DFT results

PBEsol+U+SOC run on hexagonal NpBr3 (P63/m, hexagonal), (0001) plane strained biaxially by +1.6% finished: largest spin moment on one atom = 3.688 μB, largest orbital moment on one atom, in size = 2.682 μB
DFT-PBEsol run on CrTi2MoN4 (R3m), on the lattice of CrTi2ZrN4 finished: mean distance to the nearest neighbour = 2.101 Å, mean distance from the Mo site to its 6 nearest neighbours = 2.176 Å
DFT-PBEsol run on monoclinic Ni6Pd2Pt (C2/m, monoclinic) finished: calculated band gap = 0.0 eV
PET-MAD-S 1.6 (machine-learned potential) run on Ca2Ta2O7 (Fd-3m), -0.8% uniaxial strain along [111] finished: energy relative to the unstrained cell = 0.694 meV/atom, uniaxial stress, positive in tension = -2.175 GPa
rev-vdW-DF2 run on hexagonal Ti2WS4Se2 (P-6m2, hexagonal) finished: energy of formation = -1.1 eV per atom
r2SCAN+rVV10 run on MnRuBr6 (C2/m), -2.4% biaxial strain in the (010) plane, other dimensions held finished: net moment = 0.8 μB per atom
HLE16 run on rhombohedral HgRb2Cs2Sb2 (R-3m, rhombohedral) finished: hole mass (harmonic mean over directions) = 1.884 m_e
DFT-r2SCAN run on MoRuCo (P63/mmc), on the lattice of TaRuCo (remark: doubtful: the average over energy may be far from the value at the Fermi level itself, and can even change the other way) finished: density of states within about 0.2 eV of the Fermi level = 0.633 states/eV per atom
AM05 run on tetragonal Bi2Ni2SrBa3O12 (P-4m2, tetragonal) finished: density of states within about 0.4 eV of the Fermi level = 0.681 states/eV per atom
MACE-MPA-0+D3(BJ) (machine-learned potential) run on tetragonal GeBr4 (I-42m, tetragonal), P = 3 GPa finished: volume = 29 Å³ per atom [expt.: GeBr4 (P21/c) at ambient pressure: volume = 34.68 Å³/atom (93 K, diffraction)]
DFT-r2SCAN run on rhombohedral In2Cu2Mg3 (R-3m, rhombohedral) finished: volume = 19 Å³ per atom
DFT-HSE06 run on hexagonal Al2Ni4NbSc (P-6m2, hexagonal) (remark: without LO-TO splitting) finished: top optical phonon = 367 cm⁻¹